Computed values

formula & space group & observed & functional & lattice constant a [Å] \\
\hline
Heusler GaVMn2 & Fm-3m, No. 225 & a = 5.905 Å (polycrystal, X-ray diffraction) & vdW-DF-cx & 5.746 \\